We ran TPSS on Fe$_{2}$Ni (P-3m1, No. 164) and found that its magnetic moment is 1.97 μ_B/atom.
When MnV2O6 (C2/m) (at 16 GPa) is calculated with HSE06, the magnetic moment is 0.56 μ_B/atom.
We ran LDA on Li$_{3}$Fe$_{3}$PdO$_{8}$ (R-3m, No. 166) (+0.8% (0001) biaxial strain) and found that its magnetic moment is 0.91 μ_B/atom.
We ran HSE06 on WFe$_{2}$Al (I4/mmm, No. 139) and found that its magnetic moment is 0.00 μ_B/atom.
We ran r2SCAN on RuV3O8 (Pmmm) (remark: doubtful) and found that its magnetic moment is 0.11 μ_B/atom.
When AgInV$_{2}$O$_{6}$ (P4/mmm, No. 123) is calculated with PBE (remark: doubtful), the magnetic moment is 0.09 μ_B/atom.
We ran SCAN on Ti$_{2}$NbVS$_{8}$ (Pmmm, No. 47) and found that its magnetic moment is 0.13 μ_B/atom.
When a sheet of ZrVS4 is calculated with PBE, the magnetic moment is 0.17 μ_B/atom.
When FeNiO$_{2}$ (C2/m, No. 12) (ε = +1% along [010], all other strain components zero) is calculated with LDA, the magnetic moment is 0.00 μ_B/atom.
We ran r2SCAN on V$_{2}$MoSe$_{6}$ (P4$_{2}$/mnm, No. 136) and found that its magnetic moment is 0.28 μ_B/atom.
When a sheet of Fe$_{2}$PCl (uniaxial Δa/a$_{0}$ = +1% at fixed transverse dimensions, with a the shortest lattice vector) is calculated with LDA (VWN), the magnetic moment is 1.03 μ_B/atom.
When Fe3Sn (P63/mmc) is measured, the net moment is 1.7 μB/atom (at 2 K, by SQUID magnetometry, on a single crystal). We ran PBEsol on D019 Fe3Sn (P63/mmc) (spins ferromagnetic) and found that its magnetic moment is 1.73 μ_B/atom.
When Tl2MnC2O6 (R-3, rhombohedral) is calculated with PBE+U, the magnetic moment is 0.00 μ_B/atom.
When MoSe$_{2}$ (Pa-3, No. 205) (fixed RuSe$_{2}$ cell) is calculated with SCAN, the magnetic moment is 0.67 μ_B/atom.
We ran r2SCAN on alpha-Sr$_{2}$VO$_{4}$ (I4/mmm, No. 139) (-0.75% (110) biaxial strain) and found that its magnetic moment is 0.14 μ_B/atom.
We ran PBEsol on AgCrO2 (C2/m) (-3% biaxial strain in the (100) plane) and found that its magnetic moment is 0.00 μ_B/atom.
When Fe$_{5}$Pt$_{2}$Ni$_{4}$Ag (Pmm2, No. 25) (shear strain of +2.25% between the [010] and [001] directions) is calculated with LDA (VWN), the magnetic moment is 1.36 μ_B/atom.
When Fe$_{3}$Ni$_{3}$O$_{8}$ (Imm2, No. 44) is calculated with PBEsol (remark: doubtful), the magnetic moment is 0.43 μ_B/atom.
When ReAg2Cl6 (R-3) is calculated with PBE, the magnetic moment is 0.33 μ_B/atom.
We ran PBE on Fe$_{3}$Cu$_{5}$ (P4mm, No. 99) and found that its magnetic moment is 0.99 μ_B/atom.
We ran PBEsol on PbCaRu$_{2}$O$_{6}$ (I-42m, No. 121) and found that its magnetic moment is 0.28 μ_B/atom.
We ran PBEsol on Fe$_{2}$Co$_{3}$Ni$_{3}$ (P4mm, No. 99) (-0.75% axial strain in the [110] direction) and found that its magnetic moment is 1.46 μ_B/atom.
We ran WC on FePtPdNi (Pmmm, No. 47) and found that its magnetic moment is 1.16 μ_B/atom.
When spinel FeIn$_{2}$S$_{4}$ (ferromagnetic configuration) is calculated with PBEsol, the magnetic moment is 0.57 μ_B/atom.
We ran PBEsol on MnFeCoNi5 (P4/mmm) (on the lattice of MnFePtNi5) (remark: doubtful) and found that its magnetic moment is 0.74 μ_B/atom.
When FeSn (P6/mmm, No. 191) (fixed FeGe cell) is calculated with PBEsol, the magnetic moment is 0.58 μ_B/atom.
When MnFe$_{2}$Pt$_{4}$Ni$_{5}$ (P4mm, No. 99) (+3% axial strain in the [001] direction) is calculated with PBE, the magnetic moment is 1.17 μ_B/atom.
When CrFe$_{4}$ (C2/m, No. 12) is calculated with PBEsol, the magnetic moment is 1.62 μ_B/atom.
As measured, MnNiSb (F-43m) has a saturation moment per atom of 1.317 μB (half-Heusler, MgAgAs-type C1b, single crystal, 2 K, SQUID-VSM magnetometry). When half-Heusler MnNiSb (F-43m) is calculated with PBEsol, the magnetic moment is 1.33 μ_B/atom.
We ran r2SCAN on SrMg$_{3}$Ni$_{2}$O$_{6}$ (Cm, No. 8) and found that its magnetic moment is 0.00 μ_B/atom.
When Fe2PtPd (I4/mmm) is calculated with LDA, the magnetic moment is 1.59 μ_B/atom.
We ran LDA on CoPtCu$_{2}$ (Cmmm, No. 65) and found that its magnetic moment is 0.50 μ_B/atom.